Simulation summary

Compound, Space group, System, Functional, Result, experiment
K2NaNbO4, Amm2, -, DFT (r2SCAN), calculated E_gap 1.70 eV, -
Pd2B, P-3m1, -, DFT-PBEsol, volume 12.5 A^3/atom, Pd2B (Pnnm): volume 12.47 Å³/atom (diffraction)
Li2PdZnGa2, P-3m1, pair: Ga Zn, "a learned potential, in random cells that it relaxed and DFT didn't", energy of atomic ordering from a machine-learning force field (MLFF) 11 meV per atom, -
SeO2 (selenium dioxide), P63/m, -, r2SCAN+rVV10, total magnetic moment per atom 0.00 μB/atom, -
Fe2P-type barium chloride, -, -, r2SCAN+rVV10, total magnetic moment per atom 0.00 μB/atom, -
SrBiO3, R3, -, DFT (r2SCAN), volume 15.8 A^3/atom, SrBiO3 (P21/c): volume 15.38 Å³/atom (diffraction)
Ba2Bi2O2Se3, C2/m, -, G0W0 from r2SCAN (with r2SCAN's spin-orbit coupling added), calculated lowest direct G₀W₀ quasiparticle gap including SOC 1.85 eV; calculated G₀W₀+SOC gap difference Eg(direct) − Eg(fundamental) 0.00 eV, -
BaRe2O8 (barium perrhenate), P-3m1, -, DFT (r2SCAN), ε_inf 2.71; wavenumber of the lowest optical phonon at the Γ point 30 1/cm; highest zone-centre vibrational frequency including the LO shift 1020 1/cm, -